DFT results

Calculations on BaCaSbF (space group P4/nmm) with GGA-PBEsol yield an isotropic shear modulus μ (Hill approximation) of 16.67 GPa, a VRH Young's modulus of 43.19 GPa, an elastic stiffness coefficient c11 of 62.45 GPa, an elastic stiffness coefficient c12 of 20.93 GPa and an elastic stiffness coefficient c13 of 27.43 GPa.
With PET-MAD-S 1.6 (machine-learned potential), we obtain for Mg2CdZnSe2S2 (space group C2) a formation energy of -1.21 eV/atom.
Calculations on W2Ti intermetallic (space group Cmmm) with HSE06 hybrid DFT yield a density of states within about 0.2 eV of the Fermi energy of 0.870 states/eV per atom.
Calculations on Ta4Ge3Sn (space group R3m) with GGA-PBEsol yield a volume per atom of 19.0 Å³/atom.
Calculations on the yttrium scandium aluminum nitride YScAl2N4 (space group C2/m) ((001)-plane biaxial strain: +3%) with mBJ yield a calculated lowest direct band-gap energy E_dir of 2.392 eV.
With PBEsol+U, we obtain for SrPbFeTaO6 (space group F-43m) (remark: not the ground state) a total magnetic moment per atom of 0.50 Bohr magnetons per atom.
With optB88-vdW, we obtain for ZrAg2 (space group I4/mmm) a lowest zone-center optical phonon frequency (negative if imaginary) of 130.6 cm⁻¹.
Calculations on Hg3BeSeTe3 (space group Pmm2) with HSE06 hybrid DFT (remark: without LO-TO splitting) yield a maximum zone-center phonon frequency (no LO-TO splitting) of 447 cm⁻¹.
Calculations on Hg3Zn3S4Se2 (space group P3m1) with r2SCAN meta-GGA (remark: doubtful: two programs disagree under PBEsol) yield a volume per atom of 23.8 Å³/atom.
Calculations on Ni2AuIn intermetallic (space group P4/mmm) with OFR2 yield a formation energy of -0.12 eV/atom.
With r²SCAN+D3(BJ), we obtain for TeO2 (space group Pmc21) a volume per atom of 15.3 Å³/atom. When TeO2 (P41212) is measured, the volume is 14.66 Å³/atom (diffraction).
Calculations on La2TeSeH2 (space group P-6m2) with PET-OMat-S (machine-learned potential) yield an incompressibility of 63 GPa.
With r2SCAN meta-GGA, we obtain for Ti2SiGe (space group Cmmm) a lattice parameter a of 3.656 Å, a length of lattice vector b of 4.404 Å, a unit cell dimension c of 7.552 Å, a theoretical density of 5.365 g cm⁻³ and an average nearest-neighbor distance ⟨dNN⟩ of 2.604 Å.
With GFN1-xTB (tight binding), we obtain for GaAl3P3Sb (space group Cm) ([010] axis strained uniaxially by -1%) a lowest zone-center optical phonon frequency (negative if imaginary) of 30.20 cm⁻¹.
Calculations on Mo2RhPt intermetallic (space group P4/mmm) with GGA-PBEsol yield a formation energy of -0.28 eV/atom.
Calculations on the rubidium sodium phosphide RbNa2P (space group Fm-3m) with DD-r²SCANH yield a calculated electronic band gap of 2.06 eV.